Simulation summary

SnTaF6 (space group Fm-3m); DFT-PBEsol; density of states within about 0.2 eV of the Fermi level: 1.423 states/eV per atom; elastic constant C11: 69.75 GPa; elastic constant C12: 20.35 GPa; elastic constant C44: -6.21 GPa
MoCrN (space group P4/nmm), using the NbCrN cell parameters; DFT-HSE06; density of states within about 0.2 eV of the Fermi level: 0.344 states/eV per atom
MoSiC2 (space group P63mc); BEEF-vdW; density of states within about 0.2 eV of the Fermi level: 0.362 states/eV per atom
BaCuZnSn (space group R3m); r2SCAN+SOC; density of states within about 0.2 eV of the Fermi level: 0.565 states/eV per atom; mean Fermi velocity: 4.614 10⁵ m/s
Ti4GaIn (space group P-6m2); DFT-PBEsol; density of states within about 0.2 eV of the Fermi level: 1.196 states/eV per atom; shear modulus (Hill average): 60.11 GPa; Young's modulus (Hill average): 154.9 GPa; elastic constant C11: 210.4 GPa; elastic constant C12: 113.8 GPa; elastic constant C13: 55.42 GPa
InGa3Sb3As (space group Cm); PBEsol+D3(BJ); density of states within about 0.2 eV of the Fermi level: 0.040 states/eV per atom
NbNi3 (space group Pm-3m); DFT (LDA); density of states within about 0.2 eV of the Fermi level: 1.961 states/eV per atom; mean Fermi velocity: 1.592 10⁵ m/s; largest spin moment on one atom: 0.000 μB
HfV2Ga4 (space group I4/mmm); DFT-r2SCAN; density of states within about 0.2 eV of the Fermi level: 0.337 states/eV per atom
YPd2Al (space group R-3m); PBEsol+SOC; density of states within about 0.2 eV of the Fermi level: 0.527 states/eV per atom; mean Fermi velocity: 5.968 10⁵ m/s
L10 CoPt (space group P4/mmm), uniaxially strained by -2% along [001]; DFT-r2SCAN; density of states within about 0.2 eV of the Fermi level: 0.785 states/eV per atom; mean Fermi velocity: 4.417 10⁵ m/s; spin polarisation near the Fermi level: -63.82 %; largest spin moment on one atom: 2.153 μB; energy relative to the unstrained cell: 3.598 meV/atom; uniaxial stress, positive in tension: -4.275 GPa [expt.: CoPt (P4/mmm): ordered moment = 1.7 μB (for Co, on a powder)]
CaCu2Al (space group P63/mmc); DFT-PBEsol; density of states within about 0.2 eV of the Fermi level: 0.462 states/eV per atom; shear modulus (Hill average): 32.50 GPa; Young's modulus (Hill average): 82.49 GPa; elastic constant C11: 155.6 GPa; elastic constant C12: 56.94 GPa; elastic constant C13: 20.58 GPa
ZrVSb (space group I4/mmm); SOGGA11; density of states within about 0.2 eV of the Fermi level: 0.660 states/eV per atom
HfPt5 (space group Cmmm); HSEsol; density of states within about 0.2 eV of the Fermi level: 0.494 states/eV per atom
Ni3PtN (space group Pm-3m); DFT-HSE06; density of states within about 0.2 eV of the Fermi level: 0.610 states/eV per atom; shear modulus (Hill average): 102.5 GPa; Young's modulus (Hill average): 268.5 GPa; elastic constant C11: 410.5 GPa; elastic constant C12: 147.5 GPa; elastic constant C44: 86.74 GPa
Sn2GeSi (space group Pmm2), +0.75% (001) biaxial strain; AM05; density of states within about 0.2 eV of the Fermi level: 0.065 states/eV per atom; energy relative to the unstrained cell: 0.882 meV/atom; mean in-plane stress, positive in tension: 0.667 GPa
CaZn2La (space group Fm-3m); OFR2; density of states within about 0.2 eV of the Fermi level: 0.707 states/eV per atom
YAg2Zn2 (space group I4/mmm); LDA+U+SOC; density of states within about 0.2 eV of the Fermi level: 0.538 states/eV per atom
Ag2Cu (space group I4/mcm); vdW-DF-C09; density of states within about 0.2 eV of the Fermi level: 0.304 states/eV per atom
HfFeIrIn (space group F-43m), -2.4% biaxial strain in the (110) plane; DFT-r2SCAN; density of states within about 0.2 eV of the Fermi level: 0.152 states/eV per atom; mean Fermi velocity: 2.172 10⁵ m/s; energy relative to the unstrained cell: 24.37 meV/atom; mean in-plane stress, positive in tension: -10.69 GPa
MoSi2-type Ti2Pd; rMS-RPBEl; density of states within about 0.2 eV of the Fermi level: 0.610 states/eV per atom; mean Fermi velocity: 4.355 10⁵ m/s
Rh2B3 (space group P63/mmc); DFT-HSE06; density of states within about 0.2 eV of the Fermi level: 0.300 states/eV per atom
Ti4AuAg (space group P4/mmm); DFT-r2SCAN; density of states within about 0.2 eV of the Fermi level: 0.491 states/eV per atom
MgScPt (space group I4mm), using the MgScNi cell parameters; DFT-HSE06; density of states within about 0.2 eV of the Fermi level: 0.436 states/eV per atom; mean Fermi velocity: 6.481 10⁵ m/s
ZrTi2AgN (space group P4/mmm), uniaxially strained by +2% along [110]; DFT (LDA); density of states within about 0.2 eV of the Fermi level: 0.909 states/eV per atom; energy relative to the unstrained cell: 4.211 meV/atom; uniaxial stress, positive in tension: 4.538 GPa